DFT results

VPt2O6 in C2/m, no. 12 (temperature: 300, grain: 50) was studied in Boltzmann equation in r²SCAN+U (remark: without scattering by spins), where its directionally averaged κ_L at 300 K (BTE, r2SCAN+U) equals 23.05 W m⁻¹ K⁻¹, its minimum over directions of the lattice thermal conductivity κ_l at 300 K from Boltzmann transport using r2SCAN with a Hubbard U correction equals 15.52 W m⁻¹ K⁻¹, its κ_lat anisotropy ratio (max/min) at 300 K from BTE calculations using r2SCAN with a Hubbard U correction equals 2.09 and its average lattice thermal conductivity at 300 K for a grain size of 50 nm (r2SCAN+U) equals 6.7 W m⁻¹ K⁻¹.

VFe2F6 in P4_2/mnm, no. 136 (temperature: 300, grain: 50) was studied in Boltzmann equation in r²SCAN+U (remark: without scattering by spins), where its directionally averaged κ_L at 300 K (BTE, r2SCAN+U) equals 8.92 W m⁻¹ K⁻¹, its minimum over directions of the lattice thermal conductivity κ_l at 300 K from Boltzmann transport using r2SCAN with a Hubbard U correction equals 7.78 W m⁻¹ K⁻¹, its κ_lat anisotropy ratio (max/min) at 300 K from BTE calculations using r2SCAN with a Hubbard U correction equals 1.44 and its average lattice thermal conductivity at 300 K for a grain size of 50 nm (r2SCAN+U) equals 5.7 W m⁻¹ K⁻¹.

Within Boltzmann equation in r²SCAN+U, SnNiSi2O7 in C2, no. 5 (temperature: 300) (remark: without scattering by spins) is found to have a directionally averaged κ_L at 300 K (BTE, r2SCAN+U) of 3.23 W m⁻¹ K⁻¹, a lattice thermal conductivity κ_l along the lowest-conductivity direction, calculated with r²SCAN+U at 300 K of 2.90 W m⁻¹ K⁻¹ and a κ_lat anisotropy ratio (max/min) at 300 K from BTE calculations using r2SCAN with a Hubbard U correction of 1.34.

Within Boltzmann equation in r²SCAN+U, 3R-RhCuO2 (temperature: 300) is found to have a directionally averaged κ_L at 300 K (BTE, r2SCAN+U) of 71.50 W m⁻¹ K⁻¹, a minimum over directions of the lattice thermal conductivity κ_l at 300 K from Boltzmann transport using r2SCAN with a Hubbard U correction of 67.25 W m⁻¹ K⁻¹, a κ_lat anisotropy ratio (max/min) at 300 K from BTE calculations using r2SCAN with a Hubbard U correction of 1.09, an average phonon linewidth-to-frequency ratio at 300 K from the Boltzmann transport equation with r2SCAN+U of 0.77 % and a wave-like tunneling fraction of the lattice thermal conductivity at 300 K from the Boltzmann transport equation with r2SCAN+U of 0.10 %.

Within Boltzmann equation in r²SCAN+U, Ta2TiO6 in P4_2/mnm, no. 136 (temperature: 300) (remark: without scattering by spins) is found to have a directionally averaged κ_L at 300 K (BTE, r2SCAN+U) of 8.16 W m⁻¹ K⁻¹, a minimum over directions of the lattice thermal conductivity κ_l at 300 K from Boltzmann transport using r2SCAN with a Hubbard U correction of 6.77 W m⁻¹ K⁻¹ and a κ_lat anisotropy ratio (max/min) at 300 K from BTE calculations using r2SCAN with a Hubbard U correction of 1.31.

Ti3GeO8 in P-4m2 (temperature: 300) was studied in Boltzmann equation in r²SCAN+U, where its directionally averaged κ_L at 300 K (BTE, r2SCAN+U) equals 11.31 W m⁻¹ K⁻¹, its lattice thermal conductivity κ_l along the lowest-conductivity direction, calculated with r²SCAN+U at 300 K equals 6.33 W m⁻¹ K⁻¹, its lattice thermal conductivity anisotropy κ_max/κ_min at 300 K (r2SCAN+U) equals 2.2, its mean fractional phonon linewidth ⟨Γ/ω⟩ at T = 300 K from r²SCAN+U equals 2.4 % and its wave-like tunneling fraction of the lattice thermal conductivity at 300 K from the Boltzmann transport equation with r2SCAN+U equals 5.59 %.

Ni3Hg2TeO8 in P4_332, no. 212 (temperature: 300) was studied in Boltzmann equation in r²SCAN+U (remark: without scattering by spins), where its directionally averaged κ_L at 300 K (BTE, r2SCAN+U) equals 1.07 W m⁻¹ K⁻¹, its minimum over directions of the lattice thermal conductivity κ_l at 300 K from Boltzmann transport using r2SCAN with a Hubbard U correction equals 1.07 W m⁻¹ K⁻¹ and its κ_lat anisotropy ratio (max/min) at 300 K from BTE calculations using r2SCAN with a Hubbard U correction equals 1.00.

Within Boltzmann equation in r²SCAN+U, Al3FeO6 in R3, no. 146 (temperature: 300, grain: 20) (remark: without scattering by spins) is found to have a directionally averaged κ_L at 300 K (BTE, r2SCAN+U) of 18.50 W m⁻¹ K⁻¹, a minimum over directions of the lattice thermal conductivity κ_l at 300 K from Boltzmann transport using r2SCAN with a Hubbard U correction of 18.28 W m⁻¹ K⁻¹, a κ_lat anisotropy ratio (max/min) at 300 K from BTE calculations using r2SCAN with a Hubbard U correction of 1.04 and an average lattice thermal conductivity at 300 K for a grain size of 20 nm (r2SCAN+U) of 6.0 W m⁻¹ K⁻¹.

MoCu2O4 in C2/c, no. 15 (temperature: 300) was studied in Boltzmann equation in r²SCAN+U, where its directionally averaged κ_L at 300 K (BTE, r2SCAN+U) equals 3.67 W m⁻¹ K⁻¹, its minimum over directions of the lattice thermal conductivity κ_l at 300 K from Boltzmann transport using r2SCAN with a Hubbard U correction equals 1.37 W m⁻¹ K⁻¹, its κ_lat anisotropy ratio (max/min) at 300 K from BTE calculations using r2SCAN with a Hubbard U correction equals 5.41, its average phonon linewidth-to-frequency ratio at 300 K from the Boltzmann transport equation with r2SCAN+U equals 3.26 % and its wave-like tunneling fraction of the lattice thermal conductivity at 300 K from the Boltzmann transport equation with r2SCAN+U equals 7.81 %.

CoNiO2 in P4/mmm, no. 123 (temperature: 300, grain: 20) was studied in Boltzmann equation in r²SCAN+U (remark: without scattering by spins), where its directionally averaged κ_L at 300 K (BTE, r2SCAN+U) equals 27.86 W m⁻¹ K⁻¹, its minimum over directions of the lattice thermal conductivity κ_l at 300 K from Boltzmann transport using r2SCAN with a Hubbard U correction equals 25.94 W m⁻¹ K⁻¹, its κ_lat anisotropy ratio (max/min) at 300 K from BTE calculations using r2SCAN with a Hubbard U correction equals 1.18 and its average lattice thermal conductivity at 300 K for a grain size of 20 nm (r2SCAN+U) equals 9.5 W m⁻¹ K⁻¹.

NiSiO3 in R-3, no. 148 (temperature: 300) was studied in Boltzmann equation in r²SCAN+U (remark: without scattering by spins), where its directionally averaged κ_L at 300 K (BTE, r2SCAN+U) equals 23.30 W m⁻¹ K⁻¹, its lattice thermal conductivity κ_l along the lowest-conductivity direction, calculated with r²SCAN+U at 300 K equals 21.4 W m⁻¹ K⁻¹ and its κ_lat anisotropy ratio (max/min) at 300 K from BTE calculations using r2SCAN with a Hubbard U correction equals 1.14.

Within Boltzmann equation in r²SCAN+U, WCu3O6 in Pa-3, no. 205 (temperature: 300) (remark: without scattering by spins) is found to have a directionally averaged κ_L at 300 K (BTE, r2SCAN+U) of 1.50 W m⁻¹ K⁻¹, a minimum over directions of the lattice thermal conductivity κ_l at 300 K from Boltzmann transport using r2SCAN with a Hubbard U correction of 1.50 W m⁻¹ K⁻¹ and a κ_lat anisotropy ratio (max/min) at 300 K from BTE calculations using r2SCAN with a Hubbard U correction of 1.00.

VLiO2 in C2/m, no. 12 (temperature: 300) was studied in Boltzmann equation in r²SCAN+U (remark: without scattering by spins), where its directionally averaged κ_L at 300 K (BTE, r2SCAN+U) equals 9.68 W m⁻¹ K⁻¹, its lattice thermal conductivity κ_l along the lowest-conductivity direction, calculated with r²SCAN+U at 300 K equals 5.56 W m⁻¹ K⁻¹ and its lattice thermal conductivity anisotropy κ_max/κ_min at 300 K (r2SCAN+U) equals 2.1.

TiPtO4 in I4_1md, no. 109 (temperature: 300) was studied in Boltzmann equation in r²SCAN+U, where its directionally averaged κ_L at 300 K (BTE, r2SCAN+U) equals 18.16 W m⁻¹ K⁻¹, its minimum over directions of the lattice thermal conductivity κ_l at 300 K from Boltzmann transport using r2SCAN with a Hubbard U correction equals 16.72 W m⁻¹ K⁻¹, its κ_lat anisotropy ratio (max/min) at 300 K from BTE calculations using r2SCAN with a Hubbard U correction equals 1.26, its average phonon linewidth-to-frequency ratio at 300 K from the Boltzmann transport equation with r2SCAN+U equals 1.27 % and its wave-like tunneling fraction of the lattice thermal conductivity at 300 K from the Boltzmann transport equation with r2SCAN+U equals 2.61 %.

Within Boltzmann equation in r²SCAN+U, CoBe4CuO6 in P-3m1, no. 164 (temperature: 300, grain: 1000) is found to have a directionally averaged κ_L at 300 K (BTE, r2SCAN+U) of 124.65 W m⁻¹ K⁻¹, a minimum over directions of the lattice thermal conductivity κ_l at 300 K from Boltzmann transport using r2SCAN with a Hubbard U correction of 43.45 W m⁻¹ K⁻¹, a κ_lat anisotropy ratio (max/min) at 300 K from BTE calculations using r2SCAN with a Hubbard U correction of 3.80, an average phonon linewidth-to-frequency ratio at 300 K from the Boltzmann transport equation with r2SCAN+U of 0.29 %, a wave-like tunneling fraction of the lattice thermal conductivity at 300 K from the Boltzmann transport equation with r2SCAN+U of 0.40 % and an orientationally averaged lattice thermal conductivity κ_lat including grain-boundary scattering (d = 1000 nm, T = 300 K, r²SCAN+U, BTE) of 106.26 W m⁻¹ K⁻¹.

O3-CoNaO2 (temperature: 300, grain: 20) was studied in Boltzmann equation in r²SCAN+U, where its directionally averaged κ_L at 300 K (BTE, r2SCAN+U) equals 40.73 W m⁻¹ K⁻¹, its minimum over directions of the lattice thermal conductivity κ_l at 300 K from Boltzmann transport using r2SCAN with a Hubbard U correction equals 16.12 W m⁻¹ K⁻¹, its κ_lat anisotropy ratio (max/min) at 300 K from BTE calculations using r2SCAN with a Hubbard U correction equals 3.29, its average phonon linewidth-to-frequency ratio at 300 K from the Boltzmann transport equation with r2SCAN+U equals 0.80 %, its wave-like tunneling fraction of the lattice thermal conductivity at 300 K from the Boltzmann transport equation with r2SCAN+U equals 0.00 % and its average lattice thermal conductivity at 300 K for a grain size of 20 nm (r2SCAN+U) equals 14.3 W m⁻¹ K⁻¹. In the lab, CoNaO2 (R-3m) shows a thermal conductivity of 37 W/(m K) (in the basal plane, 300 K).

GaMoO3 in P63/mmc (temperature: 300) was studied in Boltzmann equation in r²SCAN+U (remark: without scattering by spins), where its directionally averaged κ_L at 300 K (BTE, r2SCAN+U) equals 51.19 W m⁻¹ K⁻¹, its lattice thermal conductivity κ_l along the lowest-conductivity direction, calculated with r²SCAN+U at 300 K equals 43.79 W m⁻¹ K⁻¹ and its lattice thermal conductivity anisotropy κ_max/κ_min at 300 K (r2SCAN+U) equals 1.3.

Within Boltzmann equation in r²SCAN+U, V2MnO6 in C2/m, no. 12 (temperature: 300) (remark: without scattering by spins) is found to have a directionally averaged κ_L at 300 K (BTE, r2SCAN+U) of 3.15 W m⁻¹ K⁻¹, a lattice thermal conductivity κ_l along the lowest-conductivity direction, calculated with r²SCAN+U at 300 K of 1.58 W m⁻¹ K⁻¹ and a lattice thermal conductivity anisotropy κ_max/κ_min at 300 K (r2SCAN+U) of 2.9.

Within Boltzmann equation in r²SCAN+U, AlIn2Cu3O6 in P6_3/mcm, no. 193 (temperature: 300, grain: 50) is found to have a directionally averaged κ_L at 300 K (BTE, r2SCAN+U) of 18.26 W m⁻¹ K⁻¹, a minimum over directions of the lattice thermal conductivity κ_l at 300 K from Boltzmann transport using r2SCAN with a Hubbard U correction of 17.38 W m⁻¹ K⁻¹, a κ_lat anisotropy ratio (max/min) at 300 K from BTE calculations using r2SCAN with a Hubbard U correction of 1.15, an average phonon linewidth-to-frequency ratio at 300 K from the Boltzmann transport equation with r2SCAN+U of 1.38 %, a wave-like tunneling fraction of the lattice thermal conductivity at 300 K from the Boltzmann transport equation with r2SCAN+U of 1.98 % and an average lattice thermal conductivity at 300 K for a grain size of 50 nm (r2SCAN+U) of 6.5 W m⁻¹ K⁻¹.

Within Boltzmann equation in r²SCAN+U, Ca2AgNi2V3O12 in I41/acd (temperature: 300) (remark: without scattering by spins) is found to have a directionally averaged κ_L at 300 K (BTE, r2SCAN+U) of 2.39 W m⁻¹ K⁻¹, a minimum over directions of the lattice thermal conductivity κ_l at 300 K from Boltzmann transport using r2SCAN with a Hubbard U correction of 2.26 W m⁻¹ K⁻¹ and a κ_lat anisotropy ratio (max/min) at 300 K from BTE calculations using r2SCAN with a Hubbard U correction of 1.09.

Within Boltzmann equation in r²SCAN+U, V3Ni2BiAg2O12 in I4_1/acd, no. 142 (temperature: 300) (remark: without scattering by spins) is found to have a directionally averaged κ_L at 300 K (BTE, r2SCAN+U) of 1.06 W m⁻¹ K⁻¹, a minimum over directions of the lattice thermal conductivity κ_l at 300 K from Boltzmann transport using r2SCAN with a Hubbard U correction of 1.05 W m⁻¹ K⁻¹ and a κ_lat anisotropy ratio (max/min) at 300 K from BTE calculations using r2SCAN with a Hubbard U correction of 1.02.

NiBeO2 in P3m1, no. 156 (temperature: 300, grain: 20) was studied in Boltzmann equation in r²SCAN+U (remark: without scattering by spins), where its directionally averaged κ_L at 300 K (BTE, r2SCAN+U) equals 13.54 W m⁻¹ K⁻¹, its minimum over directions of the lattice thermal conductivity κ_l at 300 K from Boltzmann transport using r2SCAN with a Hubbard U correction equals 12.37 W m⁻¹ K⁻¹, its κ_lat anisotropy ratio (max/min) at 300 K from BTE calculations using r2SCAN with a Hubbard U correction equals 1.14 and its average lattice thermal conductivity at 300 K for a grain size of 20 nm (r2SCAN+U) equals 6.7 W m⁻¹ K⁻¹.

Within Boltzmann equation in r²SCAN+U+rVV10, VBrF2 in C2/m (temperature: 300) (remark: without scattering by spins) is found to have a directionally averaged κ_L at 300 K (BTE, r2SCAN+U) of 5.81 W m⁻¹ K⁻¹, a minimum over directions of the lattice thermal conductivity κ_l at 300 K from Boltzmann transport using r2SCAN with a Hubbard U correction of 1.28 W m⁻¹ K⁻¹ and a lattice thermal conductivity anisotropy ratio κ_max/κ_min at 300 K (dispersion-corrected r2SCAN+U) of 6.4.

Ni5Na2O10 in C2/m, no. 12 (temperature: 300) was studied in Boltzmann equation in r²SCAN+U (remark: without scattering by spins), where its directionally averaged κ_L at 300 K (BTE, r2SCAN+U) equals 9.64 W m⁻¹ K⁻¹, its lattice thermal conductivity κ_l along the lowest-conductivity direction, calculated with r²SCAN+U at 300 K equals 1.61 W m⁻¹ K⁻¹ and its lattice thermal conductivity anisotropy κ_max/κ_min at 300 K (r2SCAN+U) equals 9.